Calculated properties

At the SevenNet-l3i5 (machine-learned potential) level, ordered Mg0.5Zn0.5O [No. 115] shows a volume of 12.3 Å³ per atom.

According to GGA-PBE, rubidium niobate [No. 99] has a volume of 17.0 Å³ per atom. Experimentally, RbNbO3 (P-1) has a volume of 17.24 Å³/atom (diffraction).

According to MACE-MPA-0+D3(BJ) (machine-learned potential), In2AlGaAsSb3 [No. 6] (2 + 2 superlattice) has a volume of 30.0 Å³ per atom.

At the PET-OMat-S (machine-learned potential) level, CoCuAl2 intermetallic [No. 123] shows a volume of 12.4 Å³ per atom.

At the AM05 level, silver copper indium sulfide (AgCuIn2S4) [No. 82] shows a volume of 22.8 Å³ per atom.

According to GFN1-xTB (tight binding), InGaAl4P2As4 [Pmm2] (2 + 2 superlattice) has a volume of 22.4 Å³ per atom.

According to GGA-PBEsol, Pb2Sn2Se2TeS [P4/mmm] (1 + 1 superlattice) has a volume of 28.1 Å³ per atom.

At the GGA-PBE level, cadmium mercury zinc selenide (CdHgZnSe3) [No. 156] shows a volume of 28.2 Å³ per atom.

According to GGA-PBE, TaVCN [No. 156] has a volume of 10.2 Å³ per atom.

According to PET-OMat-S (machine-learned potential), SrCaCo2O4 [P4/mmm] (2 + 2 superlattice) has a volume of 13.1 Å³ per atom.

At the SevenNet-l3i5 (machine-learned potential) level, TaNbO4F2 [No. 51] (2 + 2 superlattice) shows a volume of 15.7 Å³ per atom.

At the GGA-PBEsol level, ordered Ga0.5Al0.5P [No. 26] shows a volume of 20.3 Å³ per atom.